Computed values

Compound  Space group  System  Functional  Remark  Result  experiment
Au  -  slab model of the (110) surface, with a thickness of about 9 Å  LDA  -  density of electronic states g(E) within roughly 0.2 eV on either side of the Fermi level 0.324 states/eV per atom  -
orthorhombic Al2 As2 Ga1 P1(010) slab  Imm2, orthorhombic  6.0 Å thick  LAK  -  E<sub>vac</sub> − E<sub>CBM</sub> 4.73 eV  -
galena (PbS)  Fm-3m, cubic  (110) surface plane, 8.3 Å thick  PBEsol  -  E<sub>vac</sub> − E<sub>CBM</sub> 3.39 eV  PbS (Fm-3m): electron affinity 4.6 eV (300 K)
rutile MoO<sub>2</sub>  -  -  PBEsol  -  volume 11.2 Å3/atom  volume 11.02 Å³/atom (diffraction)
rhombohedral Al1 As2 Ga3 P2(11-20) slab  R3m, rhombohedral  9.8 Å thick  PBEsol  -  average nearest-neighbor distance ⟨d<sub>NN</sub>⟩ 2.374 Å; vertical distance between the film's topmost and bottommost nuclei 8.528 Å; smallest interatomic separation 2.312 Å  -
rhombohedral Cd2 Pb2 S5 Sn1(11-20) slab  R3m, rhombohedral  4.0 Å thick  PBEsol  -  IP 5.12 eV  -
monoclinic Ag2 Co1 Cu1(010) slab  C2/m, monoclinic  4.0 Å thick  PBEsol  -  specific surface energy 1.44 J/m^2  -
Hf5CN4  I4/m  -  LAK  doubtful: it includes the strain energy of another functional's geometry  ΔH<sub>f</sub> -1.71 eV per atom  -